First-principles data

We ran r2SCAN+rVV10 on KrCl2 (P42/mnm) and found that its volume is 41.9 Å³ per atom. We ran PBEsol on rhombohedral InGa₄P₄Sb (R3m) and found that its lowest optical phonon at the zone centre (negative if imaginary) is 36.47 cm⁻¹, its mean lattice thermal conductivity at 300 K is 17.89 W/(m K), its lattice thermal conductivity across the c axis at 300 K is 21.33 W/(m K) and its mean lattice thermal conductivity at 300 K with a single isotope of each element is 18.32 W/(m K). When cubic rubidium selenide is calculated with r2SCAN, the volume is 43.5 Å³ per atom. Experimentally, it has a volume of 42.97 Å³/atom (diffraction). We ran r2SCAN+SOC on orthorhombic Ga₃InNAs₃ (Pmm2) and found that its formation energy is -0.22 eV per atom. We ran r2SCAN on orthorhombic ordered Cd₀.₅Hg₀.₅Te (Pmn2₁) and found that its formation energy is -0.33 eV per atom. When orthorhombic HfCrPt₄ (Pmmm) (on the lattice of HfMoPt4) is calculated with PBEsol, the lowest optical phonon at the zone centre (negative if imaginary) is 54.74 cm⁻¹. We ran PET-MAD-S 1.6+D3(BJ) (machine-learned potential) on trigonal boron monosulfide (P3̄m1) and found that its mean lattice thermal conductivity at 300 K is 138.7 W/(m K), its lattice thermal conductivity across the c axis at 300 K is 201.3 W/(m K), its lattice thermal conductivity along the c axis at 300 K is 13.60 W/(m K) and its mean lattice thermal conductivity at 300 K with a single isotope of each element is 154.6 W/(m K). We ran SCAN on tetragonal Al₂CS (P4̄m2) and found that its volume is 15.2 Å³ per atom. When RbAgMgCl4 (I4mm) is calculated with optB88-vdW (remark: doubtful: it includes the strain energy of another functional's geometry), the formation energy is -1.63 eV per atom. When trigonal Ga₅Al₃N₇As (P3m1) is calculated with AM05, the density of states within about 0.4 eV of the Fermi level is 0.118 states/eV per atom. When triclinic Ba₂Te₂SeS (P1) (-1.2% biaxial strain in the (001) plane) is calculated with vdW-DF, the energy relative to the unstrained cell is 1.743 meV/atom and the mean in-plane stress, positive in tension is -0.607 GPa. When Ca4Sn2Se7S (Pm) is calculated with r2SCAN, the mean electron effective mass is 0.30 electron masses. When rhombohedral BaRh₂In (R3̄m) is calculated with HSE06 (remark: without LO-TO splitting), the highest zone-center phonon frequency is 206 cm⁻¹. When tetragonal Ag₂ZnSiO₄ (I4̄2m) is calculated with B3PW91, the calculated band gap is 2.39 eV. We ran HISS on orthorhombic Rh₃AsP (I2₁2₁2₁) (+1.6% biaxial strain in the (100) plane) and found that its density of states within about 0.2 eV of the Fermi level is 0.312 states/eV per atom, its energy relative to the unstrained cell is 7.943 meV/atom and its mean in-plane stress, positive in tension is 5.482 GPa. When rhombohedral CuSnAsTe (R3m) is calculated with LDA, the lowest optical phonon at the zone centre (negative if imaginary) is 39.77 cm⁻¹. When orthorhombic GaAlSe₃ (Cmc2₁) is calculated with LDA, the mean electron effective mass is 0.35 electron masses. We ran PET-OMat-S (machine-learned potential) on hexagonal Mg₂LaZn₃ (P6/mmm) and found that its formation energy is -0.21 eV per atom. When monoclinic indium tantalate (C2/m) (-0.75% uniaxial strain along [010]) is calculated with r2SCAN, the lattice constant a is 13.31 Å, the lattice constant b is 3.860 Å, the lattice constant c is 6.957 Å, the density is 7.012 g/cm³, the mean distance to the nearest neighbour is 1.942 Å and the shortest distance from Ta to its first shell of neighbours is 1.814 Å. When cubic ScZrRuIr (F4̄3m) is calculated with AM05 (remark: doubtful), the mean Fermi velocity is 3.611 10⁵ m/s. We ran AK13 on KLi2Sb (Fm-3m) and found that its calculated band gap is 2.66 eV. We ran HSE06 on tetragonal CuHg₂AlSe₄ (I4̄) and found that its mean electron effective mass is 0.08 electron masses. When rhombohedral CsYTe₂ (R3m) is calculated with r2SCAN, the calculated smallest direct gap is 2.203 eV. We ran r2SCAN on tetragonal LaMgAsO (P4/nmm) (remark: without LO-TO splitting) and found that its highest zone-center phonon frequency is 423 cm⁻¹.